First-principles data

r2SCAN+rVV10 predicts that K₂CoCr₄O₁₄·2H₂O in P1̄, #2 has an E_f of -1.71 eV per atom. r2SCAN gives strontium iron oxide (Sr₂FeO₄) in I4/mmm, #139 a density ρ of 5.37 g/cm³, a decomposition energy (negative if stable) of -22 meV/atom, an atomization energy per atom of 5.33 eV per atom and a density of states at the Fermi energy of 0.11 per eV per atom. r2SCAN+rVV10, against HSE06's band edges predicts that the H interstitial (Hᵢ) in silver titanium telluride (Ag₂TiTe₃) in C2/m, #12 has a depth of the deepest CTL from the closest band edge of 0.11 eV, a donor depth below Ec of 0.57 eV, an acceptor level above the VBM of 0.11 eV and an E_f(H_i⁺, EF = E_VBM) of 1.60 eV. r2SCAN+rVV10 gives Sn₁₅Zn₁₆MoSb₁₆As₁₆ in P1, #1 an average volume per atom of 27.7 Å³ per atom. r2SCAN predicts that intermetallic TaCoOs in P6₃/mmc, #194 has a maximum magnetic moment on an individual atom of 0.53 Bohr magnetons, a magnetization of 0.00 T, a magnitude of the spin polarisation of the Fermi-level density of states of 0.00 % and an energy gain of the FM state over the most stable alternative spin configuration of -10 meV per magnetic atom. DD-RSH-CAM with spin-orbit coupling predicts that Al₅Sb₃Te₃ in Pmm2, #25 has a theoretical band gap of 1.56 eV. r2SCAN+rVV10 gives SnGa₄As₂S in I4̄2m, #121 a net magnetic moment μ of 0.00 μ_B/atom. r2SCAN predicts that the (100) surface of stishovite (SiO2) in P42/mnm has an ionization potential of 8.93 eV. Experiment gives SiO2 (amorphous) an ionisation energy of 9.4 eV. r2SCAN predicts that SnHgCu₂Se₂S₂ in C2, #5 has a density ρ of 6.05 g/cm³, a decomposition energy (negative if stable) of 20 meV/atom and an atomization energy per atom of 3.17 eV per atom. r2SCAN predicts that tantalum niobium germanide (Ta₄NbGe₃) in I4/mcm, #140 has a mean E_vac for a set of vacancies of 1.45 eV. HSE06 predicts that lanthanum(III) tungstate (La₂W₃O₁₂) in Pbcn, #60 has a net magnetic moment μ of 0.00 μ_B/atom. HSE06 gives MnCa₂Ge₂O₇ in P4̄2₁m, #113 a theoretical Eg (direct) of 3.38 eV, a density ρ of 3.82 g/cm³ and a decomposition energy (negative if stable) of 62 meV/atom. r2SCAN gives titanium oxide (Ti₄O₅) in I4/m, #87 an average volume per atom of 10.0 Å³ per atom. a fit to the RPA's screening (on r2SCAN's bands) gives Sr₃OTe₂ in C2/c, #15 a range-separation parameter of the model dielectric function of 1.17 Å⁻¹. r2SCAN predicts that the (0 0 1) face of intermetallic Fe₅Ga₃ in Fmm2, #42 has a surface energy of 1.35 J/m^2. r2SCAN predicts that SrLaCu4 in Pmmm has a density ρ of 6.24 g/cm³, a decomposition energy (negative if stable) of 37 meV/atom, an atomization energy per atom of 3.65 eV per atom and a density of states at the Fermi energy of 0.64 per eV per atom. r2SCAN predicts that intermetallic MnFeCo₂ in P4/mmm, #123 has a net magnetic moment μ of 2.27 μ_B/atom. r2SCAN+rVV10 gives LaYO2(O2) in Cm a density ρ of 5.77 g/cm³, a decomposition energy (negative if stable) of 27 meV/atom and an atomization energy per atom of 6.55 eV per atom. r2SCAN gives the (11-21) surface of Zr5Bi in P-62m a surface energy of 1.29 J/m^2. HSE06 gives VCaSiO₅ in P2₁/c, #14 a theoretical band gap of 2.89 eV. the study of adsorption in HSE06 (starting from r2SCAN's structures) predicts that the (0 0 1) face of potassium manganate(VI) (K₂MnO₄) in Pnma, #62 has a H adsorption energy (HSE06) of -1.72 eV. r2SCAN predicts that Ti2SnO6 in P42/mnm has an electronic contribution to the dielectric constant from r2SCAN of 5.84. r2SCAN+rVV10 gives intermetallic Zr₃Ti₂Ga₃ in P6₃/mcm, #193 an average volume per atom of 18.5 Å³ per atom. Experiment gives it a volume of 18.94 Å³/atom (diffraction). r2SCAN gives indium gallium telluride (InGaTe₂) in P6₃mc, #186 a net magnetic moment μ of 0.00 μ_B/atom.